r2SCAN predicts that FeBe$_2$B$_2$ (space group Pnnm) has a formation energy from the elements of 0.1 eV/atom.
spin-polarised G0W0@HSE06 gives Cu$_2$CoO$_2$ (space group Cccm) (start: HSE06) an energy of the lowest unoccupied d state relative to the CBM (G0W0 on HSE06) of 0.00 eV.
r2SCAN gives VGaSi$_2$ (space group Immm) a density ρ of 5.38 g/cm^3, an E$_{hull}$ (compound itself excluded from the hull) of 391 meV/atom, an E$_{coh}$ of 4.17 eV/atom and a density of states at the Fermi level of 0.50 per eV per atom.
r2SCAN gives FeHf$_2$ZrN$_5$ (space group Cm) a formation energy from the elements of -1.5 eV/atom.
r2SCAN+rVV10 gives the (114) surface of NbMn2 (space group I4/mmm) a surface formation energy of 2.5 J/m^2.
r2SCAN gives YMgRu$_3$Zn (space group R3m) a V/N of 17 Å³ per atom.
r2SCAN predicts that Ag$_3$InGeO$_5$ (space group P2$_1$/m) has a total magnetic moment per atom of 0.0 μ_B/atom.
r2SCAN predicts that yttrium tetraboride (space group P4/mbm) has a V/N of 10 Å³ per atom. Measurements on it find a volume of 10.16 Å³/atom (diffraction).
r2SCAN+U+rVV10 gives Co$_2$ClF$_3$ (space group P2/m) a calculated smallest direct band-gap energy E$_g$,dir of 2.89 eV.
HSE06 gives PbCd3O2(OH)4F2 (space group P2/m) a calculated smallest direct band-gap energy E$_g$,dir of 1.85 eV and a calculated E$_g$ (with SOC) of 1.86 eV.
rev-vdW-DF2 gives nitrogen dioxide (space group P2$_1$) a formation energy from the elements of -0.2 eV/atom.
r2SCAN predicts that Th$_4$CoPd$_{14}$In (space group C2/m) has a bulk modulus B of 145 GPa.